r²SCANh run on cotunnite-type ThS₂ finished: formation enthalpy = -2.4 eV atom⁻¹; vs expt.: formation enthalpy = -149.3 kcal/mol (298 K, emf)
r2SCAN meta-GGA run on Na₂O [Fm-3m] finished: formation enthalpy = -1.4 eV atom⁻¹; vs expt.: formation enthalpy = -99 kcal/mol (298 K)
optB86b-vdW run on LuCd4O(BO3)3 [Cm] finished: volume per atom = 12 Å^3/atom; vs expt.: volume = 11.77 Å³/atom (293 K, diffraction)
BEEF-vdW run on NiPS₃ [C2/m] finished: formation enthalpy = -0.3 eV atom⁻¹
optB88-vdW run on CeSi [Pnma] finished: lattice constant a = 8.227 Å, lattice parameter b = 3.899 Å, c lattice constant = 5.884 Å; vs expt.: a = 8.301, b = 3.966, c = 5.965 Å (295 K, neutron powder diffraction, on the paper's own axes)
GGA-PBEsol run on tetragonal rutile SnO₂ finished: longitudinal sound velocity = 6.72 km s⁻¹, transverse speed of sound = 3.59 km s⁻¹, θ_Debye = 505 K; vs expt.: longitudinal speed of sound = 6.95 km/s (cassiterite), transverse speed of sound = 3.75 km/s (polycrystal, ultrasonic), Debye temperature = 555 K (single crystal, from elastic constants, from ultrasonic elastic constants)
B3LYP run on CsSbSe₂ [P2₁/c] finished: lattice constant a = 8.752 Å, lattice parameter b = 10.596 Å, c lattice constant = 7.529 Å, β = 99.18 deg
PBE+D3 run on Nb [Im-3m] finished: bulk modulus B0 = 183 GPa; vs expt.: bulk modulus = 171 GPa (isothermal, K' fixed at ultrasonic value, high-pressure X-ray diffraction)